{"compound": "intermetallic AuAg", "system": "thin film exposing the (112̄0) face, about 9 Å thick ({110} on the underlying cubic axes)", "method": "GGA-PBEsol", "near-Fermi-level density of states (DOS, window half-width ≈ 0.2 eV) [states/eV per atom]": 0.323}
{"compound": "scandium aluminum oxide ScAlO₃", "space_group": "R3c", "system": "Ge-on-Al substitution, 1 in 8", "method": "r²SCAN", "net magnetic moment of the simulation cell (spin only) [Bohr magnetons]": 0.999, "maximum atom-resolved spin moment [Bohr magnetons]": 0.354}
{"compound": "SnSeS", "space_group": "P2/m", "method": "LDA", "highest zone-center phonon frequency of the computed cell [cm-1]": 304.9}
{"compound": "chalcopyrite CdGeAs₂", "space_group": "I4̄2d", "method": "GGA-PBEsol", "mean atomic volume [Å^3/atom]": 25.0}
{"compound": "TiPtSe₂Te₂", "space_group": "Pm", "method": "r²SCAN+rVV10", "remark": "doubtful: it includes the strain energy of another functional's geometry", "enthalpy of formation [eV/atom]": -0.70}
{"compound": "hafnium tin sulfide HfSnS₄", "space_group": "Imma", "system": "neutral Hf-on-Sn antisite defect, 24-atom cell", "method": "r²SCAN", "calculated maximum gap around the Fermi energy [eV]": 0.533, "calculated energy gap between occupied and unoccupied states [eV]": 0.533}
{"compound": "Ge₅Si", "space_group": "P3m1", "method": "GGA-PBE", "mean atomic volume [Å^3/atom]": 23.3}
{"compound": "tantalum niobium carbide TaNbC", "space_group": "P3m1", "system": "(112̄0) surface, 6.3 Å film", "method": "GGA-PBE", "work function φ [eV]": 3.49}
{"compound": "Mn2AlAs", "space_group": "P21", "system": "Si substituting for Al, 25% Si", "method": "GGA-PBE", "a-axis lattice constant [Å]": 4.702, "unit-cell parameter b [Å]": 4.703, "unit-cell parameter c [Å]": 4.767, "⟨d⟩ from the doped site to its 13 NNs [Å]": 2.694, "change in cell volume per atom [%]": -1.621}
{"compound": "ordered ReS₁.₂₅Se₀.₇₅", "space_group": "Pm", "method": "PBE+D3(BJ)", "ρ_calc [g/cm³]": 8.634, "⟨dNN⟩ [Å]": 2.418, "a-axis lattice constant [Å]": 5.747, "unit-cell parameter b [Å]": 3.053, "unit-cell parameter c [Å]": 12.52, "lattice angle β of the conventional cell [°]": 90.86}
{"compound": "ordered HgSe₀.₅Te₀.₅", "space_group": "R3m", "system": "Zn-on-Hg substitution (next to 1 Se and 3 Te), 1 in 14", "method": "r²SCAN", "substitution energy [eV]": -0.92}
{"compound": "intermetallic Fe₃Co(010) surface", "space_group": "Immm", "system": "7.9 Å film", "method": "r²SCAN", "work function φ [eV]": 4.91}
{"compound": "ordered Mg₀.₅Cd₀.₅SnSi₂O₆", "space_group": "C2", "method": "r²SCAN", "enthalpy of formation [eV/atom]": -2.50}
{"compound": "copper zinc chloride CuZnCl₄", "space_group": "P4̄m2", "method": "PBE+D3(BJ)", "a-axis lattice constant [Å]": 3.640, "unit-cell parameter c [Å]": 10.58}
{"compound": "copper calcium oxide Cu₂CaO₂", "space_group": "I4₁/amd", "system": "N-on-O substitution, 12.5% N", "method": "HSE", "calculated maximum gap around the Fermi energy [eV]": 1.341, "calculated energy gap between occupied and unoccupied states [eV]": 0.746, "net magnetic moment of the simulation cell (spin only) [Bohr magnetons]": 0.999, "maximum atom-resolved spin moment [Bohr magnetons]": 0.200}
{"compound": "TiSiC₂(112̄0) surface", "space_group": "P3m1", "system": "6.5 Å film", "method": "GGA-PBEsol", "⟨dNN⟩ [Å]": 1.866, "slab thickness d between the centres of the outermost atoms [Å]": 5.095, "min. internuclear distance [Å]": 1.795}
{"compound": "CoFe", "space_group": "R-3m", "system": "(10-10) surface, 5.0 Å film", "method": "GGA-PBE", "calculated band gap Eg [eV]": 0.00, "experimental value": "bulk CoFe (phase not stated): band gap 0 eV (metallic, no gap)"}
{"compound": "K₄HgPAs", "space_group": "R3m", "system": "Ge-on-As substitution, 1 in 4", "method": "GGA-PBEsol", "a-axis lattice constant [Å]": 5.654, "unit-cell parameter c [Å]": 27.39, "mean shortest interatomic distance from the doping site [Å]": 2.499, "change in cell volume per atom [%]": 0.872}
{"compound": "oP10-FeB₄", "method": "r²SCAN+rVV10", "calculated band gap Eg [eV]": 0.00, "experimental value": "band gap 0 eV (a metal, no gap)"}
{"compound": "titanium niobium oxide TiNbO₄", "space_group": "I4̄m2", "system": "(100) surface, 7.8 Å film", "method": "GGA-PBE", "remark": "doubtful: it includes the strain energy of another functional's geometry", "E_surf [J/m²]": 0.53}
{"compound": "SrPbHfTiO₆", "space_group": "I4̄", "method": "GGA-PBEsol", "remark": "doubtful: it includes the strain energy of another functional's geometry", "mixing energy relative to Sr₂HfTiO₆ and Pb₂HfTiO₆ in the I4/m structure [meV atom⁻¹]": -1.144}
{"compound": "tin silicide SnSi₅", "space_group": "Imm2", "method": "PET-OMat-S (machine-learned potential)", "θD from the mean sound velocity [K]": 457.3}
{"compound": "ordered In₀.₂Ga₀.₄Al₀.₄As(010) surface", "space_group": "Imm2", "system": "4.0 Å film", "method": "TPSS", "electron affinity χ [eV]": 3.70}
{"compound": "lithium gallium sulfide LiGaS₂", "space_group": "P3m1", "method": "GGA-PBEsol", "mean atomic volume [Å^3/atom]": 20.0, "experimental value": "LiGaS2 (Pna21): volume 19.90 Å³/atom (diffraction)"}
{"compound": "ordered LiCl₀.₆Br₀.₄(112̄0) surface", "space_group": "R3̄m", "system": "5.4 Å film", "method": "LDA", "E_vac − E_VBM [eV]": 6.25}
{"compound": "2H-WTe₂", "system": "atomically thin sheet, 1 layer", "method": "LDA", "E_vac − E_VBM [eV]": 4.98}
{"compound": "intermetallic PtNiCuAl₃", "space_group": "P4mm", "system": "neutral Pt vacancy, 24-atom cell", "method": "r²SCAN", "largest host-atom relaxation distance [Å]": 0.109}
{"compound": "zircon-type ScPO4", "space_group": "I41/amd", "system": "(110) surface, 7.0 Å film", "method": "GGA-PBEsol", "electron affinity χ [eV]": 3.61}
{"compound": "TiTaSiGe", "space_group": "Pmm2", "method": "GGA-PBEsol", "near-Fermi-level density of states (DOS, window half-width ≈ 0.4 eV) [states/eV per atom]": 0.512}
{"compound": "MoSiC₂", "space_group": "P3m1", "method": "r²SCAN", "a-axis lattice constant [Å]": 3.115, "unit-cell parameter c [Å]": 10.99}
{"compound": "intermetallic LaCu₂Pt₃", "space_group": "Cmmm", "method": "PET-OMat-S (machine-learned potential)", "enthalpy of formation [eV/atom]": -0.66}
{"compound": "Ba₂OS(112̄0) surface", "space_group": "P3m1", "system": "9.2 Å film", "method": "HSE06@PBE", "electron affinity χ [eV]": 1.57}